{"compound": "tetragonal NaGaO₂", "space_group": "I4̄2d", "system": "-3% (100) biaxial strain", "method": "DFT (r2SCAN)", "lowest optical phonon at the zone centre (negative if imaginary) [cm⁻¹]": 154.3, "mean electronic relative permittivity": 2.967, "long-wavelength refractive index (mean over directions)": 1.722}
{"compound": "Si5C", "space_group": "P3m1", "system": "at 6 GPa", "method": "hybrid DFT (HSE06)", "remark": "without LO-TO splitting", "highest zone-center phonon [cm⁻¹]": 783}
{"compound": "monoclinic Be₃CdTe₄", "space_group": "Cm", "method": "hybrid DFT (HSE06)", "calculated band gap [eV]": 2.53}
{"compound": "tetragonal SrCu₂O₂", "space_group": "I4₁/amd", "method": "DFT (r2SCAN)", "lattice constant a [Å]": 5.458, "lattice constant c [Å]": 9.843, "density [g/cm³]": 5.589, "mean distance to the nearest neighbour [Å]": 1.964, "shortest distance from Cu to its first shell of neighbours [Å]": 1.841, "longest distance from Cu to its first shell of neighbours [Å]": 1.841, "experiment": "a = 5.48, c = 9.82 Å, density = 5.51 g/cm³ (single crystal, direct density measurement)"}
{"compound": "rhombohedral CsAsSTe", "space_group": "R3m", "method": "DFT (r2SCAN)", "volume [Å³ per atom]": 30.8}
{"compound": "Zr3In2Si", "space_group": "P4/mmm", "method": "DFT (PBEsol)", "lowest optical phonon at the zone centre (negative if imaginary) [cm⁻¹]": 63.45}
{"compound": "L12 TaRh₃", "method": "rSCAN", "volume [Å³ per atom]": 14.5, "experiment": "volume = 14.38 Å³/atom (diffraction)"}
{"compound": "orthorhombic BeZnSe₂", "space_group": "Pmc2₁", "method": "DFT (r2SCAN)", "static dielectric constant": 8.5}
{"compound": "MgSnAsP", "space_group": "I212121", "method": "WC", "hole mass (harmonic mean over directions) [m_e]": 0.190}
{"compound": "Ag2MgGeSe2Te2", "space_group": "C2", "method": "SevenNet-0 (machine-learned potential)", "shear modulus (Hill average) [GPa]": 8.11, "Young's modulus (Hill average) [GPa]": 22.81, "Poisson's ratio (Hill average)": 0.405, "longitudinal speed of sound in a polycrystal [km/s]": 3.169, "transverse speed of sound in a polycrystal [km/s]": 1.264, "elastic Debye temperature [K]": 137.7}
{"compound": "trigonal CGe₉Si₂", "space_group": "P3m1", "method": "DFT (PBEsol)", "elastic Debye temperature [K]": 388.3}
{"compound": "TaNb2Pd3", "space_group": "P4/mmm", "method": "DFT (PBEsol)", "resistivity times mean free path, ρλ (in the basal plane) [10⁻¹⁶ Ω m²]": 6.719, "resistivity times mean free path, ρλ (along c) [10⁻¹⁶ Ω m²]": 7.571, "Poisson's ratio (Hill average)": 0.320, "longitudinal speed of sound in a polycrystal [km/s]": 5.297, "transverse speed of sound in a polycrystal [km/s]": 2.725, "elastic Debye temperature [K]": 362.4}
{"compound": "rhombohedral Sc₂SbS", "space_group": "R3̄m", "method": "PET-OMat-S (machine-learned potential)", "volume [Å³ per atom]": 21.4}
{"compound": "tetragonal NbNi₂Zn₃", "space_group": "P4/mmm", "method": "DFT (PBEsol)", "volume [Å³ per atom]": 12.8}
{"compound": "Ti2RuRh", "space_group": "Fm-3m", "method": "PET-OMAD-S (machine-learned potential)", "longitudinal speed of sound in a polycrystal [km/s]": 5.603, "transverse speed of sound in a polycrystal [km/s]": 2.530, "elastic Debye temperature [K]": 350.1}
{"compound": "orthorhombic Sc₂GeO₅", "space_group": "Cmc2₁", "method": "hybrid DFT (HSE06)", "calculated smallest direct gap [eV]": 5.456}